Simulation summary

When Pd8CuAg (P4/m) is calculated with EAM (force field), the mean atomic volume is 14.7 Å³/atom.
We ran HSE06+D3 on Sb2Se2Te (#166) (uniaxially strained by +1% along [0001]) and found that its mean atomic volume is 28.9 Å³/atom. When unstrained Sb2Se2Te (R3m) is measured, the volume is 28.79 Å³/atom (diffraction).
When Al2Ga4As3Sb3 (#156) is calculated with WC, the mean atomic volume is 25.9 Å³/atom.
When SnFe3Se2 (#194) is calculated with r²SCAN+rVV10, the mean atomic volume is 19.1 Å³/atom.
When Pb2Co2Ca (#139) is calculated with PET-OMat-S (machine-learned potential), the mean atomic volume is 22.1 Å³/atom.
We ran MS1 on PtLuLiGe (#216) and found that its mean atomic volume is 16.2 Å³/atom.
We ran PBEsol on CuInO (#67) (pressure: 2.5 GPa) and found that its mean atomic volume is 15.6 Å³/atom.
We ran PET-OMat-S (machine-learned potential) on Co5RuW2 (#38) (uniaxially strained by -3% along [010]) and found that its mean atomic volume is 11.9 Å³/atom.